Q: What does GFN1-xTB (tight binding) give for Ga3Al2As4Bi [R3m]?
A: The V/N is 25.6 A^3/atom.

Q: What does DFT (PBE) give for β-HgS [#216]?
A: The Voigt–Reuss–Hill shear modulus is 15.51 GPa, the Hill Young's modulus EH is 42.22 GPa, the single-crystal elastic constant C11 is 61.66 GPa, the single-crystal elastic constant C12 is 45.40 GPa, the single-crystal elastic constant C44 is 23.85 GPa and the ν_VRH is 0.361.
In experiments on it, the C11 is 81.3 GPa (cubic), the C12 is 62.2 GPa (cubic) and the C44 is 26.4 GPa (β, 300 K).

Q: What does DFT (LDA) give for Nb3WMo3 [#160]?
A: The electronic density of states near the Fermi level (within about 0.2 eV) is 0.857 states/eV per atom.

Task: estimate the DFT (PBEsol) result for AlB2-type HfB2 (-0.8% uniaxial strain along [0001]).
Answer: V/N 9.7 A^3/atom
As measured, unstrained HfB2 (P6/mmm) has a volume of 9.90 Å³/atom (diffraction).

Task: estimate the DFT (r2SCAN) result for hieratite (K2SiF6) (+2% biaxial strain in the (001) plane).
Answer: energy relative to the unstrained structure 1.401 meV per atom and average of the two in-plane principal stresses (tension taken as positive) 0.757 GPa

Task: estimate the PET-MAD-S 1.6 (machine-learned potential) result for CuInSe2 [#156].
Answer: ΔHf -0.49 eV/atom
When CuInSe2 (I-42d) is measured, the formation enthalpy is -200 kJ/mol.

Q: What does SevenNet-0 (machine-learned potential) give for LaLuAl2O6 [#123]?
A: The single-crystal elastic constant C44 is 108.6 GPa, the ν_VRH is 0.268, the polycrystalline longitudinal sound velocity is 6.837 km/s, the aggregate shear-wave velocity VS is 3.850 km/s and the θD from the mean sound velocity is 582.4 K.

Task: estimate the PET-OMAD-S (machine-learned potential) result for PbNbO3 [Pm-3m] (on the lattice of BaNbO3).
Answer: Voigt–Reuss–Hill shear modulus 56.64 GPa, Hill Young's modulus EH 153.2 GPa, single-crystal elastic constant C11 313.1 GPa, single-crystal elastic constant C12 101.9 GPa, single-crystal elastic constant C44 36.34 GPa and ν_VRH 0.352

Task: estimate the DFT (PBE) result for Be [P63/mmc] (-1.6% biaxial strain in the (0001) plane).
Answer: electronic density of states near the Fermi level (within about 0.2 eV) 0.065 states/eV per atom

Q: What does DFT (PBE) give for a free-standing 2D crystal of TiSeTe (remark: doubtful)?
A: The E_vac − EF is 4.82 eV.

Q: What does DFT (r2SCAN) give for ZrWNi [Imma] (spins alternating (001) planes)?
A: The V/N is 16.3 A^3/atom.

Q: What does LDA (VWN) give for a sheet of MoReS4 (+4% biaxial strain in its plane)?
A: The electronic density of states near the Fermi level (within about 0.2 eV) is 0.440 states/eV per atom.

Task: estimate the EAM (force field) result for NiCoAl2 [R3m] (remark: doubtful: it relaxed to a cell whose proportions differ from the given one's by over 8%).
Answer: Voigt–Reuss–Hill shear modulus 36.83 GPa, Hill Young's modulus EH 95.41 GPa, single-crystal elastic constant C11 126.2 GPa, single-crystal elastic constant C12 50.89 GPa, single-crystal elastic constant C13 48.00 GPa and single-crystal elastic constant C33 154.4 GPa

Q: What does DFT (LDA) give for beta′-AgZn [#221] (+1% uniaxial strain along [111])?
A: The V/N is 14.7 A^3/atom.
In experiments on unstrained AgZn (Pm-3m), the volume is 15.72 Å³/atom (diffraction).

Q: What does DFT (PBEsol) give for ordered SnZr0.5Ti0.5O3 [#25] (remark: doubtful)?
A: The me* is 0.32 m_e.

Q: What does GFN1-xTB (tight binding) give for WMo3S8 [Imm2] (+0.8% biaxial strain in the (010) plane) (remark: doubtful: it relaxed to a cell whose proportions differ from the given one's by over 8%)?
A: The V/N is 17.8 A^3/atom.

Task: estimate the DFT (LDA) result for β-cristobalite SiO2 [I-42d] (+1.5% biaxial strain in the (001) plane).
Answer: calculated band-gap energy 5.74 eV
Experiment gives SiO2 (P3221) an optical gap of 8.5 eV (the onset of absorption, not the exciton's peak, at 80 K, by optical absorption, on a single crystal).

Q: What does DFT (r2SCAN) give for OsGe [#198]?
A: The V/N is 14.7 A^3/atom.

Q: What does DFT (r2SCAN) give for ordered Ga1.5In0.5O3 [#146]?
A: The calculated smallest valence-to-conduction band gap at the same k-point is 3.055 eV.
Measurements on Ga1.5In0.5O3 (alloy, monoclinic beta-Ga2O3 type (dominant), C2/m) find a band gap of 4.55 eV (film).

Q: What does DFT (LDA) give for anatase-type ZrO2 (+1% uniaxial strain along [001], other dimensions held)?
A: The mean high-frequency relative permittivity is 4.474, the polarization-averaged long-wavelength refractive index is 2.115 and the signed birefringence (nε − nω) is -0.045.
In the lab, unstrained ZrO2 (baddeleyite, P21/c) shows a size of the birefringence of 0.07 (greatest minus least index). In the lab, unstrained ZrO2 (phase not stated) shows a refractive index of 2.13. In the lab, unstrained ZrO2 (tetragonal, P42/nmc) shows an electronic permittivity of 4.9 (average over directions).

Task: estimate the DFT (LDA) result for ordered In0.5Al0.5P [#156].
Answer: V/N 22.6 A^3/atom

Task: estimate the SevenNet-l3i5 (machine-learned potential) result for ordered Rb0.5K0.5CdF3 [#123].
Answer: single-crystal elastic constant C44 15.68 GPa, ν_VRH 0.321, polycrystalline longitudinal sound velocity 4.492 km/s, aggregate shear-wave velocity VS 2.306 km/s and θD from the mean sound velocity 293.1 K

Q: What does DFT (PBE) give for HfSnO4 [#115]?
A: The theoretical density is 8.543 g cm⁻³, the avg. NN distance rNN is 2.053 angstrom, the unit-cell parameter a is 3.601 angstrom, the c is 5.415 angstrom and the Sn-site bond length averaged over the 4 nearest neighbours is 2.062 angstrom.

Q: What does DFT (r2SCAN) give for Cd3SSe2 [R3] (+3% biaxial strain in the (0001) plane)?
A: The V/N is 28.6 A^3/atom.

Q: What does GW (G₀W₀@PBE) give for Ga2AlAs2Sb [#119]?
A: The calculated band-gap energy is 0.85 eV.

Q: What does PET-OMAD-S (machine-learned potential) give for MnP-type NiSi [#62] (+1% biaxial strain in the (001) plane)?
A: The energy relative to the unstrained structure is 1.993 meV per atom and the average of the two in-plane principal stresses (tension taken as positive) is 2.668 GPa.

Q: What does DFT (PBE) give for CdGe2SiTe5 [P3m1] (-2.4% biaxial strain in the (0001) plane, other dimensions held)?
A: The electronic density of states near the Fermi level (within about 0.2 eV) is 0.546 states/eV per atom.

Task: estimate the DFT (PBEsol) result for AgNiCuAl [#99].
Answer: V/N 13.0 A^3/atom

Task: estimate the PBE+U result for Rb2Mn3O7 [#113].
Answer: ΔHf -1.75 eV/atom

Task: estimate the DFT (PBE) result for Ba2CoS2Br2 [#139] (spins alternating (001) planes).
Answer: electronic density of states near the Fermi level (within about 0.4 eV) 0.447 states/eV per atom, maximum site-projected spin moment 2.045 Bohr magnetons and E − E(FM start) -36.97 meV per Co atom

Q: What does DFT (PBE) give for Ba2ScNbO6 [#25]?
A: The hole eff. mass (directional harmonic avg.) is 1.636 m_e.

Task: estimate the DFT (PBEsol) result for Fe13Mn3 [#123] (-1.5% biaxial strain in the (001) plane).
Answer: magnetic moment 1.86 μB per atom